According to PET-OMat-S (machine-learned potential), Ti3NiSi8 (space group Cmmm) has a cell volume per atom of 15.7 A^3/atom. At the GGA-PBE level, CsO3Br (space group R3m) shows a cell volume per atom of 22.0 A^3/atom. According to GGA-PBE, niobium pentoxide (space group I4/mmm) has a cell volume per atom of 19.1 A^3/atom. When Nb2O5 (C2/c) is measured, the volume is 11.91 Å³/atom (diffraction). At the GGA-PBEsol level, cadmium selenite (space group Pnma) ((010) plane strained biaxially by +1.6%) shows a cell volume per atom of 13.6 A^3/atom. When unstrained CdSeO3 (Pnma) is measured, the volume is 13.43 Å³/atom (298 K, diffraction).